DFT results

HSE06 predicts that Zr4IrRh3As4 (P-43m) has a computed smallest direct gap of 1.679 eV and a hole mass (harmonic mean over directions) of 0.310 m_e.
LDA predicts that MnIrCoGe (F-43m) has a volume of 12.4 Å³ per atom.
MACE-MPA-0 (machine-learned potential) predicts that ordered Ba0.5Sr0.5NbO3 (Fm-3m) has a lowest optical phonon at the zone centre (negative if imaginary) of -51.06 cm⁻¹.
rVV10 gives ordered Al0.25Ga0.75SBr (Cm) (on the lattice of AlGa3S4I4) a mean electron mass of 0.38 electron masses.
PBEsol predicts that In4AlP4Sb (Imm2) (+3% biaxial strain in the (001) plane, other dimensions held) has an onset of strong absorption (10 per μm) of 1.674 eV, a reflectance at 589 nm of 39.68 %, a refractive index at 589 nm of 4.117, a refractive index at 193 nm of 0.963 and an extinction coefficient at 193 nm of 2.280.
rev-vdW-DF2 gives V4PbSiN2 (P2/m) a density of states within about 0.2 eV of the Fermi level of 0.913 states/eV per atom.
PBEsol+SOC predicts that TiNi3SiGe (P-6m2) has a density of states within about 0.2 eV of the Fermi level of 0.718 states/eV per atom.
PET-MAD-S 1.6 (machine-learned potential) predicts that ordered Ga0.75Al0.25N (P3m1) (-1.6% uniaxial strain along [0001]) has a volume of 11.0 Å³ per atom.
mBEEF predicts that AuAgPd6In4 (P3m1) has a density of states within about 0.4 eV of the Fermi level of 0.341 states/eV per atom.
vdW-DF2 gives 3R-WS2 a computed band gap of 0.88 eV. In the lab, it shows an optical gap of 2.07 eV (3R).
MGGAC gives Ta4Ni (I4/m) a computed band gap of 0.00 eV.
PBEsol gives ScRu2BP (Cmcm) an energy of formation of -0.66 eV per atom.
PET-OMat-S (machine-learned potential) predicts that Mg2SnSiN4 (I-42m) has a volume of 12.4 Å³ per atom.
PBEsol predicts that Co3NiAl2 (Cm) (+1.6% biaxial strain in the (100) plane, other dimensions held) has a net moment of 0.46 μB per atom.
r2SCAN predicts that TaVAl6 (Cmmm) (-1% biaxial strain in the (010) plane) has a volume of 14.8 Å³ per atom.
HSE06 predicts that CuNbO3 (P21/c) (-2% biaxial strain in the (001) plane) has a computed smallest direct gap of 1.986 eV and a median energy of the optical transitions of 6.355 eV. In experiments on unstrained CuNbO3 (C2/m), the smallest direct gap is 2.09 eV (powder, diffuse reflectance).
WC gives rock-salt KCl (Fm-3m) a shear modulus (Hill average) of 9.62 GPa, a Young's modulus (Hill average) of 24.32 GPa, an elastic constant C11 of 40.04 GPa, an elastic constant C12 of 5.77 GPa and an elastic constant C44 of 6.40 GPa. In experiments on KCl (Fm-3m), the shear modulus is 10.2 GPa (polycrystal, 99% dense), the Young's modulus is 24 GPa (single crystal, 298 K, forged), the C11 is 40.3 GPa (300 K), the C12 is 6.9 GPa (sylvite, single crystal, 298 K) and the C44 is 6.27 GPa (single crystal, 298 K, adiabatic).
PBEsol gives ordered NbMnRuAl0.75Ga0.25 (P-43m) a net moment of 0.23 μB per atom.
PBEsol+SOC gives CaMnIrGe2 (I-4m2) a computed band gap of 0.00 eV.
r2SCAN gives ScCsSe2 (R-3m) (remark: without LO-TO splitting) a top optical phonon of 269 cm⁻¹.
CHGNet 0.3.0 (machine-learned potential) predicts that Pb2HfNbO6 (P4/mmm) (P4/mmm order with 67% unlike pairs) has an energy relative to the Fm-3m order of 1.660 meV/atom.
WC gives Zn2Sb2O7 (C2/m) a computed band gap of 1.71 eV.
PBEsol gives Cd3Be2Se5 (Imm2) (remark: doubtful) a static permittivity of 10.3.
PBEsol gives BaIrGe (P4/nmm) a density of states within about 0.2 eV of the Fermi level of 0.741 states/eV per atom.